At the HSE06 hybrid DFT level, HMnOI (Pmc21, orthorhombic) ((010)-plane biaxial strain: -1%) shows a largest spin moment on one atom of 4.578 μB.

According to HSE06 hybrid DFT, Hf2Ti2O7 (C2/m, monoclinic) has a largest spin moment on one atom of 0.900 μB.

According to HSE12, BaCo2H6 (P6/mmm) has a largest spin moment on one atom of 1.530 μB.

According to HSE06 hybrid DFT, BaMn2F6 (P-31m) has a largest spin moment on one atom of 4.641 μB.

According to DFT (PBE), Co3Zr4As6P2 (P-4m2, tetragonal) has a largest spin moment on one atom of 0.760 μB.

At the PBEsol+SOC level, A-type gadolinium sesquioxide ((11-20)-plane biaxial strain: +1.6%) shows a largest spin moment on one atom of 6.737 μB and a largest orbital moment on one atom, in size of 0.016 μB.

At the HSE06 hybrid DFT level, Cu3SnO4 (Fmm2, orthorhombic) shows a largest spin moment on one atom of 0.576 μB.

At the DFT (PBEsol) level, SrCaIrGaO6 (Cm) (+2% uniaxial strain along [001]) shows a largest spin moment on one atom of 0.908 μB, an energy relative to the unstrained cell of 2.845 meV/atom and a uniaxial stress, positive in tension of 4.163 GPa.

At the HSE06 hybrid DFT level, Sm3LaN4 (Pm-3m, cubic) shows a largest spin moment on one atom of 4.970 μB.

At the r2SCAN meta-GGA level, lead ferrotantalate (Pmm2, orthorhombic) (ε_[001] = +1%, uniaxial) (remark: not the ground state) shows a largest spin moment on one atom of 4.118 μB. As measured, unstrained Pb2FeTaO6 (alloy, R3m) has an ordered moment of 3.08 μB (for Fe, 10 K, neutron powder diffraction).

According to r2SCAN meta-GGA, vanadium(II) selenide (P63/mmc, hexagonal) (+2.4% equibiaxial strain in (10-10), other strain components zero) (remark: not the ground state) has a largest spin moment on one atom of 2.744 μB and a mean in-plane stress, positive in tension of 4.180 GPa.

According to HSE06 hybrid DFT, GdBaO6I (P312, trigonal) has a largest spin moment on one atom of 6.839 μB.

According to DFT-LDA, VMoW2Te8 (P3m1, trigonal) ((0001)-plane biaxial strain: +1.5%) has a largest spin moment on one atom of 0.745 μB.

According to DFT (PBEsol), Fe3Ge2 (R-3m, rhombohedral) (UUD spin structure) (remark: doubtful) has a largest spin moment on one atom of 1.681 μB, an energy relative to the parallel start of 189.2 meV per Fe atom and a spin polarisation near the Fermi level of 6.28 %.

According to r2SCAN meta-GGA, CdMnSSe (Pmm2) (spins alternating (010) planes) has a largest spin moment on one atom of 4.194 μB.

At the HSE06 hybrid DFT level, MoSnO4 (I41md, tetragonal) shows a largest spin moment on one atom of 1.773 μB.

According to HSE06 hybrid DFT, MoPO5 (C2/c, monoclinic) (under an applied pressure of 4 GPa) has a largest spin moment on one atom of 0.875 μB.

According to mBJ, RuSn2HfBa4O12 (R-3m, rhombohedral) has a largest spin moment on one atom of 1.511 μB.

According to PBEsol+SOC, ReMoSe4 (P-6m2, hexagonal) (remark: doubtful: the run may have ended in a false, metastable or unconverged electronic or spin state) has a largest spin moment on one atom of 0.269 μB and a largest orbital moment on one atom, in size of 0.106 μB.

At the vdW-DF-cx level, MnSrF6 (P312, trigonal) shows a largest spin moment on one atom of 2.654 μB.

At the HSE06 hybrid DFT level, MnNaKCl6 (C2, monoclinic) (spiral magnetic structure, 120° turn angle) shows a largest spin moment on one atom of 3.074 μB and an energy relative to the parallel start of 1.117 meV per Mn atom.

According to r2SCAN+rVV10, C6H18Cr2N12 (R-3, rhombohedral) (under an applied pressure of 4 GPa) has a largest spin moment on one atom of 2.664 μB.

According to r2SCAN+rVV10, C8H12Cl4N4O2V2 (P-1, triclinic) (under an applied pressure of 2 GPa) has a largest spin moment on one atom of 0.729 μB.

At the r2SCAN meta-GGA level, Al3CrHg2O8 (R-3m, rhombohedral) shows a largest spin moment on one atom of 2.917 μB.